Computed values

LiCaAlN2 (P-1) by HSE06 => theoretical direct band gap 3.75 eV
Hf5W3O19 (P-1) by HSE06 => theoretical direct band gap 3.65 eV
AcNbO4 (No. 82) by HSE06 => theoretical direct band gap 5.80 eV
Li2Ca4SiTe3 (No. 59) by HSE06 => theoretical direct band gap 1.34 eV, theoretical band gap including spin-orbit coupling 1.28 eV
Ba4Pd2HfO8 (No. 119) by HSE06 => theoretical direct band gap 2.27 eV, theoretical band gap including spin-orbit coupling 1.78 eV, density 7.26 g/cm³, formation energy with respect to competing phases 31 meV per atom
Zn2GeTe4 (I-4) by HSE06 => theoretical direct band gap 1.18 eV, theoretical band gap including spin-orbit coupling 0.68 eV
CaSiF6 (P63/m) by HSE06 => theoretical direct band gap 9.92 eV
Sc2Si2Te3Se2S (No. 1) by HSE06 => theoretical direct band gap 1.89 eV, theoretical band gap including spin-orbit coupling 1.51 eV
MgCd2ZnTe4 (No. 121) by HSE06 => theoretical direct band gap 2.14 eV
Mg2ZnWN4 (Pmn21) by HSE06 => theoretical direct band gap 4.46 eV
Cs2Ca2HfTa2O10 (No. 14) by r²SCAN => theoretical direct band gap 3.30 eV
radium oxide (No. 194) by HSE06 => theoretical direct band gap 2.46 eV, theoretical band gap including spin-orbit coupling 2.31 eV
pyrochlore samarium dititanate by HSE06 (remark: 4f levels left out) => theoretical direct band gap 4.53 eV; vs observed: optical gap 3.8 eV (pyrochlore, powder, 298 K, direct, UV-visible absorption Tauc plot)
SnNbO3F (No. 33) by HSE06 => theoretical direct band gap 3.32 eV, theoretical band gap including spin-orbit coupling 3.25 eV
vanadyl arsenate (No. 85) by HSE06 => theoretical direct band gap 3.90 eV, theoretical band gap including spin-orbit coupling 3.66 eV
chalcopyrite magnesium silicon arsenide by HSE06 => theoretical direct band gap 1.78 eV, theoretical band gap including spin-orbit coupling 1.73 eV; vs observed: band gap 1.83 eV
Sr3N2H4 (No. 12) by r²SCAN => theoretical direct band gap 2.71 eV, theoretical band gap including spin-orbit coupling 2.01 eV
Zn2FeInO5 (P63/mmc) by HSE06 => theoretical direct band gap 3.18 eV, density 5.91 g/cm³, formation energy with respect to competing phases 11 meV per atom
Y2CdF8 (No. 14) by r²SCAN => theoretical direct band gap 5.55 eV
strontium orthogermanate (No. 62) by HSE06 => theoretical direct band gap 5.55 eV
pyrite-type silica (No. 205) by PBE0 => theoretical direct band gap 7.40 eV, density 4.59 g/cm³; vs observed: SiO2 (P42/mnm): optical gap 8.75 eV (single crystal, 290 K, optical absorption threshold); SiO2 (phase not stated): density 2.65 g/cm³ (crystalline)
CdZn2Ga4Ge3N10 (No. 4) by HSE06 => theoretical direct band gap 2.73 eV, theoretical band gap including spin-orbit coupling 2.73 eV, density 6.25 g/cm³, formation energy with respect to competing phases 38 meV per atom
manganese(II) phosphate (No. 14) by HSE06 => theoretical direct band gap 4.89 eV, density 3.66 g/cm³, formation energy with respect to competing phases -29 meV per atom; vs observed: Mn3(PO4)2 (phase not stated): density 3.798 g/cm³ (X-ray cell)
HfSnN2 (No. 160) by HSE06 => theoretical direct band gap 2.33 eV, theoretical band gap including spin-orbit coupling 1.50 eV
Lu3NbO7 (No. 20) by HSE06 => theoretical direct band gap 4.47 eV, theoretical band gap including spin-orbit coupling 4.26 eV; vs observed: Lu3NbO7 (alloy, Fm-3m): band gap 3.8 eV (absorption edge in optical transmission)
MoB6O12 (No. 148) by HSE06 => theoretical direct band gap 4.10 eV, theoretical band gap including spin-orbit coupling 3.92 eV
gallium molybdate (No. 148) by HSE06 => theoretical direct band gap 5.21 eV
bismuth oxide (No. 227) by HSE06 => theoretical direct band gap 4.09 eV, theoretical band gap including spin-orbit coupling 3.39 eV; vs observed: Bi2O3 (P21/c): band gap 2.8 eV (approximate); Bi2O3 (β, tetragonal, P-421c): band gap 2.58 eV
In2P3N7 (No. 113) by HSE06 => theoretical direct band gap 3.43 eV, theoretical band gap including spin-orbit coupling 2.93 eV
In2N2HCl (P-3m1) by HSE06+D3 => theoretical direct band gap 1.52 eV, theoretical band gap including spin-orbit coupling 1.51 eV, density 5.54 g/cm³, formation energy with respect to competing phases 68 meV per atom
yttrium oxycarbonate (No. 15) by HSE06 => theoretical direct band gap 6.17 eV
double perovskite barium indium niobate by HSE06 => theoretical direct band gap 5.17 eV, theoretical band gap including spin-orbit coupling 5.12 eV